SrCaO2 (R-3m, #166), no spin by PBE → density ρ 4.20 g/cm³, atomisation energy per atom 5.25 eV/atom
CoSCl (R3m) by r2SCAN+rVV10 → atomic volume 17.4 Å3/atom
Mo5Si2N8 (R3m, #160) by r2SCAN → atomic volume 10.3 Å3/atom
OsSb2 (osmium diantimonide) (Pnnm, #58) by PBE → magnetization M 0.00 μB per atom
Y2BeSi3 (P6/mmm, #191) by r2SCAN → magnetization M 0.00 μB per atom
Cs3OI (Pm-3m, #221) by r2SCAN+rVV10 → enthalpy of formation -1.43 eV/atom
Ag3Cu2Au3S4 (R-3m, #166) by r2SCAN → enthalpy of formation -0.15 eV/atom
Lu2O2Te (P-3m1, #164) by r2SCAN → enthalpy of formation -3.08 eV/atom
Tm2S3 (thulium(III) sulfide) (R-3c, #167) by r2SCAN (remark: 4f moments left out) → magnetization M 0.00 μB per atom
cubic sodium niobate by r2SCAN → atomic volume 12.3 Å3/atom; vs experimental value: volume = 12.24 Å³/atom (diffraction)
RbP3O8 (P1, #1) by r2SCAN → enthalpy of formation -2.24 eV/atom
K2TlSn3As3 (P3m1) by r2SCAN → enthalpy of formation -0.33 eV/atom
LiMn2PdN (P4/mmm) by r2SCAN → enthalpy of formation -0.57 eV/atom
BiMnO2Cl (Cm, #8) by r2SCAN+rVV10 → density ρ 6.09 g/cm³, atomisation energy per atom 3.98 eV/atom
Mn3Fe2IrPt4 (P4/mmm, #123) by PBE → density ρ 14.60 g/cm³, energy above the lowest-energy combination of other phases 7 meV per atom, atomisation energy per atom 5.44 eV/atom, density of states at the Fermi energy 0.58 per eV per atom
Eu2Pd3AuGa4 (P-4m2) by r2SCAN → atomic volume 19.8 Å3/atom
SbAsO3 (P21/c) by HSE06 → computed lowest direct bandgap 4.83 eV
LaThBr (P-3m1) by r2SCAN+rVV10 → density ρ 7.55 g/cm³, energy above the lowest-energy combination of other phases 164 meV per atom, atomisation energy per atom 4.93 eV/atom, density of states at the Fermi energy 0.61 per eV per atom
RbMn2As2H (I4mm, #107) by r2SCAN → enthalpy of formation -0.49 eV/atom
Li6IrPt2 (R-3m, #166) by r2SCAN → atomic volume 13.4 Å3/atom
Cs2PtIrO4 (C2/m, #12) by r2SCAN → density ρ 6.82 g/cm³, energy above the lowest-energy combination of other phases 29 meV per atom, atomisation energy per atom 4.30 eV/atom, density of states at the Fermi energy 0.25 per eV per atom
LaAlSiO5 (P31) by r2SCAN → magnetization M 0.00 μB per atom
NaMnTiF6 (P321, #150) by r2SCAN (remark: the magnetic order is undecided) → magnetization M 0.07 μB per atom
K3MoAsF5 (P-1) by r2SCAN+U → density ρ 3.24 g/cm³, energy above the lowest-energy combination of other phases 92 meV per atom
Li2Lu2FeO5 (P21/m, #11) by r2SCAN → atomic volume 11.1 Å3/atom
NbS3 (niobium trisulfide) (P21/m, #11), no spin by r2SCAN+rVV10 → atomic volume 18.6 Å3/atom
HgPd2Se3 (P-3m1) by r2SCAN → density ρ 8.50 g/cm³, energy above the lowest-energy combination of other phases -23 meV per atom, atomisation energy per atom 3.08 eV/atom, density of states at the Fermi energy 0.14 per eV per atom
4H-gallium selenide by HSE06+D3 → computed VBM–CBM gap 1.63 eV; vs experimental value: GaSe (P63mc): band gap = 3.5 eV (film, 1 layer, 77 K, scanning tunnelling spectroscopy)
LaNd3Ge2S2 (I4/mmm, #139) by r2SCAN+rVV10 → density ρ 6.15 g/cm³, density of states at the Fermi energy 0.194 per eV per atom
Nd3Ta2N6 (I4/mmm) by r2SCAN → density ρ 9.05 g/cm³, density of states at the Fermi energy 0.13 per eV per atom
GdMg3Tl4 (P4/mmm, #123) by r2SCAN → enthalpy of formation -0.15 eV/atom
NaVO2 (I41/a) by r2SCAN+U → enthalpy of formation -2.31 eV/atom